First-principles data

Pt5PbP (P4/mmm), +2.4% biaxial strain in the (110) plane
functional: rVV10
density of states within about 0.2 eV of the Fermi level: 0.386 states/eV per atom

NbWO$_4$ (Cmmm, #65)
functional: GGA-PBEsol
density of states within about 0.2 eV of the Fermi level: 0.473 states/eV per atom

TaNi$_5$ (P4/mmm, #123)
functional: PBEsol+SOC
density of states within about 0.2 eV of the Fermi level: 0.969 states/eV per atom
largest spin moment on one atom: 0.440 μB
largest orbital moment on one atom, in size: 0.035 μB

PdCu$_2$Sn$_4$ (C2/m, #12)
functional: HISS
density of states within about 0.2 eV of the Fermi level: 0.268 states/eV per atom

V2Cu (P-3m1)
functional: optB86b-vdW
density of states within about 0.2 eV of the Fermi level: 1.235 states/eV per atom

Ti5Pt (Cmmm), +1% uniaxial strain along [010]
functional: DFT-LDA
density of states within about 0.2 eV of the Fermi level: 1.289 states/eV per atom

Hf$_2$Ta$_2$C$_3$ (C2/m, #12)
functional: SG4
density of states within about 0.2 eV of the Fermi level: 0.283 states/eV per atom

CuFeS$_2$ (P-4m2, #115), using the CuAlS$_2$ cell parameters
functional: r2SCAN+SOC
density of states within about 0.2 eV of the Fermi level: 0.705 states/eV per atom
largest spin moment on one atom: 3.613 μB
largest orbital moment on one atom, in size: 0.050 μB
experiment: unstrained CuFeS2 (chalcopyrite, tetragonal, I-42d): ordered moment = 3.57 μB (for Fe, 4.2 K, powder neutron diffraction)

Mg6Co2Ag (P-3m1)
functional: r²SCAN
density of states within about 0.2 eV of the Fermi level: 0.380 states/eV per atom
spin polarisation near the Fermi level: -24.51 %
shear modulus (Hill average): 32.49 GPa
Young's modulus (Hill average): 81.39 GPa
elastic constant C11: 113.3 GPa
elastic constant C12: 33.09 GPa

HfZrCdC (Amm2, #38), sheared by +2.25% between the [100] and [010] axes
functional: v2-sregTM
density of states within about 0.2 eV of the Fermi level: 0.377 states/eV per atom

Zr3NbIn2C2 (P3m1)
functional: AM05
density of states within about 0.2 eV of the Fermi level: 0.363 states/eV per atom

TiTa$_3$B$_4$ (Pmm2, #25)
functional: HSE
density of states within about 0.2 eV of the Fermi level: 0.181 states/eV per atom

TiSnSe$_2$Te$_2$ (P2/m, #10)
functional: DFT-LDA
density of states within about 0.2 eV of the Fermi level: 0.442 states/eV per atom
shear modulus (Hill average): 14.30 GPa
Young's modulus (Hill average): 38.33 GPa
Poisson's ratio (Hill average): 0.340

Nb$_5$Se$_4$ (I4/m, #87), sheared by +0.75% between the [001] and [100] axes
functional: r²SCAN
density of states within about 0.2 eV of the Fermi level: 0.515 states/eV per atom
energy relative to the unstrained cell: 0.253 meV/atom
shear stress: 0.565 GPa

Ge$_3$C$_2$ (I-4m2, #119), pressure: 2 GPa
functional: rev-vdW-DF2
density of states within about 0.2 eV of the Fermi level: 0.313 states/eV per atom

CdMnSi (P4/nmm, #129)
functional: rVV10
remark: not the ground state
density of states within about 0.2 eV of the Fermi level: 0.635 states/eV per atom
spin polarisation near the Fermi level: -23.03 %
largest spin moment on one atom: 1.865 μB

PbCu$_3$S$_2$Se$_2$ (Fmm2, #42)
functional: HSE
density of states within about 0.2 eV of the Fermi level: 0.430 states/eV per atom

BaAuSn (P6$_3$/mmc, #194)
functional: HSE
density of states within about 0.2 eV of the Fermi level: 0.998 states/eV per atom

Ag$_2$CuIn$_2$ (C2/m, #12)
functional: OFR2
density of states within about 0.2 eV of the Fermi level: 0.290 states/eV per atom

Ti$_4$GaSn (P-6m2, #187)
functional: SCAN
density of states within about 0.2 eV of the Fermi level: 0.934 states/eV per atom

Bi$_3$Se$_4$ (R-3m, #166), +1% uniaxial deformation along [0001]
functional: TM
density of states within about 0.2 eV of the Fermi level: 0.376 states/eV per atom

Pt2Mo-type VNi$_2$, biaxially strained by +2.4% in the (001) plane
functional: GGA-PBEsol
density of states within about 0.2 eV of the Fermi level: 0.924 states/eV per atom
mean Fermi velocity: 3.306 10⁵ m/s
energy relative to the unstrained cell: 17.18 meV/atom
mean in-plane stress, positive in tension: 9.903 GPa

ZrSeTe (C2/m), +0.8% uniaxial strain along [010]
functional: vdW-DF-cx
density of states within about 0.2 eV of the Fermi level: 0.122 states/eV per atom

NbSnS$_2$Se$_2$ (P-3m1, #164)
functional: v2-sregTM
density of states within about 0.2 eV of the Fermi level: 0.369 states/eV per atom